Mg<sub>3</sub>Fe<sub>5</sub>Mo<sub>4</sub>O<sub>16</sub> (P-1, #2) by r²SCAN+U (remark: the magnetic order is undecided) -> largest atom-resolved magnetic moment 3.76 Bohr magnetons, magnetization 0.37 T, energy advantage of parallel spin alignment over the best alternative arrangement -218 meV per magnetic atom
SnSe (P213) by vdW-DF3-opt2 -> V/N 28.8 Å^3/atom; vs lab value: SnSe (Fm-3m): volume 27.27 Å³/atom (diffraction)
Ti<sub>3</sub>Ta<sub>2</sub>NbMn<sub>6</sub>Ge<sub>5</sub>Si (Amm2, #38) by r²SCAN -> incompressibility 141 GPa
TaRu<sub>16</sub>Si<sub>15</sub> (Fm-3m, #225) by r²SCAN -> total magnetic moment per atom 0.00 μB/atom
LiCaAs (P4/nmm, #129) by r²SCAN -> V/N 20.7 Å^3/atom
AgGaNb<sub>2</sub>S<sub>5</sub> (P2<sub>1</sub>/m, #11) by r²SCAN+rVV10 -> formation energy per atom -1.00 eV/atom
Al<sub>2</sub>Sn<sub>2</sub>O<sub>5</sub> (I4/mmm, #139) by r²SCAN+rVV10 -> V/N 14.1 Å^3/atom
VOSe (P2<sub>1</sub>/m, #11) by r²SCAN+rVV10 -> crystallographic density D<sub>x</sub> 4.88 g/cm^3, decomposition energy ΔE<sub>d</sub> (compound minus competing phases) 127 meV/atom, cohesive energy (E<sub>coh</sub>) 5.16 eV/atom, electronic density of states at the Fermi level N(E<sub>F</sub>) 0.13 per eV per atom
AgZnAlO<sub>3</sub> (P2<sub>1</sub>/m, #11) by r²SCAN -> formation energy per atom -1.96 eV/atom
CuCo2S4 (Fd-3m) by r²SCAN -> incompressibility 124 GPa
K<sub>8</sub>MnGa<sub>4</sub>Al<sub>3</sub>O<sub>16</sub>(OH)<sub>4</sub> (P1, #1) by HSE06 -> computed E<sub>g</sub> (direct) 1.99 eV, bandgap calculated with spin–orbit coupling (SOC) 1.99 eV
IrCuSi<sub>2</sub> (P2<sub>1</sub>/m, #11) by r²SCAN -> formation energy per atom -0.33 eV/atom
YZrAsS5 (P21) by r²SCAN+rVV10 -> crystallographic density D<sub>x</sub> 4.24 g/cm^3, decomposition energy ΔE<sub>d</sub> (compound minus competing phases) 57 meV/atom, cohesive energy (E<sub>coh</sub>) 5.05 eV/atom
SrBi<sub>2</sub>MgSe<sub>5</sub> (Pnma, #62), treated as non-magnetic by r²SCAN -> formation energy per atom -1.06 eV/atom
HfAl (P4/mmm) by r²SCAN -> total magnetic moment per atom 0.00 μB/atom
CoWO7Se (Cm) by r²SCAN+U+rVV10 -> total magnetic moment per atom 0.00 μB/atom
Mo<sub>2</sub>Te<sub>3</sub> (P2<sub>1</sub>/m, #11) by r²SCAN+rVV10 -> formation energy per atom -0.11 eV/atom
TlTiF<sub>5</sub> (Pnma, #62) by r²SCAN+rVV10 -> formation energy per atom -3.26 eV/atom
FeAlW<sub>2</sub>O<sub>6</sub>F<sub>6</sub> (R3, #146) by r²SCAN+U+rVV10 -> total magnetic moment per atom 0.00 μB/atom
scheelite-type CaSeO<sub>4</sub> by r²SCAN -> incompressibility 88 GPa
Th2TcCo3 (C2/m), compare: mixture by LDA -> DFT-LDA bandgap E<sub>g</sub> 0.00 eV
LiCa<sub>3</sub>OsO<sub>6</sub> (R-3c, #167) by r²SCAN -> formation energy per atom -2.52 eV/atom
YBiO<sub>4</sub> (P2<sub>1</sub>/c, #14) by r²SCAN -> V/N 14.3 Å^3/atom
Tl6Se2S (C2/m), (20-1) surface by r²SCAN+rVV10 -> γ<sub>surf</sub> 0.22 J/m2
CaVO<sub>3</sub>F (P-62c, #190) by r²SCAN -> crystallographic density D<sub>x</sub> 3.41 g/cm^3, decomposition energy ΔE<sub>d</sub> (compound minus competing phases) 50 meV/atom, cohesive energy (E<sub>coh</sub>) 5.82 eV/atom
HfTi<sub>2</sub>O<sub>5</sub> (Cmcm, #63) by r²SCAN+U -> computed band gap 1.22 eV
CaLa<sub>2</sub>ZrSe<sub>6</sub> (P2<sub>1</sub>/c, #14) by PET-MAD, harmonic, on a structure that the potential relaxed and DFT didn't -> frequency of the softest zone-centre optic mode with a machine-learning interatomic potential (negative when imaginary) 54 1/cm, highest Γ-point phonon frequency without LO-TO splitting (machine-learning potential) 252 1/cm, lowest phonon frequency at cell-doubling wavevectors from a machine-learning potential (negative if imaginary) 32 1/cm, largest imaginary phonon frequency from a machine-learning potential (given as negative, 0 if none) 0 1/cm, highest phonon wavenumber calculated with a machine-learning force field 270 1/cm, average phonon frequency from a machine-learning interatomic potential 129 1/cm
Cu3MoO6 (Pa-3) by r²SCAN -> formation energy per atom -1.27 eV/atom
ScTi<sub>4</sub>CoPd<sub>14</sub> (P4/mmm, #123), j: 0.5, double counting: fixed, bands: pbesol, kelvin: 600 by PBEsol+DMFT at 600 K with J = 0.5 eV and a fixed double counting, paramagnetic -> paramagnetic DMFT band gap 0.0 eV, DMFT mass enhancement 1/Z 2.88, Sommerfeld coefficient γ per formula unit from DMFT 65.9 mJ/(mol K²), largest dynamically screened local magnetic moment along a single axis in the paramagnetic phase (DMFT) 1.13 Bohr magnetons, largest instantaneous local magnetic moment along one axis from DMFT 1.60 Bohr magnetons
BaY<sub>2</sub>WTe<sub>6</sub> (P2<sub>1</sub>/m, #11) by r²SCAN -> V/N 36.7 Å^3/atom
MgZnAlNbO<sub>6</sub> (R3, #146) by r²SCAN -> total magnetic moment per atom 0.00 μB/atom
La2NbAg (P4/nmm) by r²SCAN -> V/N 28.7 Å^3/atom